First-principles data

In4TeSeS2 [P3m1, no. 156]
functional: PET-MAD-S 1.6+D3(BJ) (machine-learned potential)
B0: 29 GPa

NbSiC2 [P3m1]
functional: PET-OMAD-S (machine-learned potential)
B0: 195 GPa

ZrGeSi2N4O2 [P1, no. 1]
functional: MACE-MPA-0 (machine-learned potential)
B0: 91 GPa

calcium boride (CaB6) [Pm-3m, no. 221]
functional: PET-OMAD-S (machine-learned potential)
B0: 142 GPa
observed: bulk modulus = 170 GPa (powder, synchrotron XRD in a diamond anvil cell at room temperature)

CsLiNb2O6 [P4/mmm]
functional: MACE-MPA-0 (machine-learned potential)
B0: 160 GPa

rock-salt InAs [Fm-3m]
functional: DFT-r2SCAN
B0: 73 GPa
observed: bulk modulus = 40.6 GPa (6-coordinate, high-pressure phase)

tellurium (Te) [Pm-3m, no. 221]
functional: DFT-PBE
B0: 51 GPa
observed: Te (P3121): bulk modulus = 23 GPa (298 K, isothermal)

scandium orthoaluminate (ScAlO3) [Imma, no. 74]
functional: rigid-ion Morse (force field)
B0: 213 GPa
observed: ScAlO3 (orthorhombic perovskite, Pnma): bulk modulus = 232 GPa (298 K)

zirconium orthogermanate (ZrGeO4) [P21, no. 4]
functional: SevenNet-l3i5 (machine-learned potential)
remark: doubtful
B0: 180 GPa
observed: ZrGeO4 (I41/a): bulk modulus = 238 GPa

fcc Ir [Fm-3m]
functional: PW91
B0: 342 GPa
observed: bulk modulus = 383 GPa (fcc, powder, 300 K, diamond-anvil cell x-ray diffraction)

SrSnO2 [P21/m, no. 11]
functional: DFT (LDA)
B0: 34 GPa

TaTi3Si4 [Pmmm, no. 47]
functional: DFT-PBEsol
B0: 151 GPa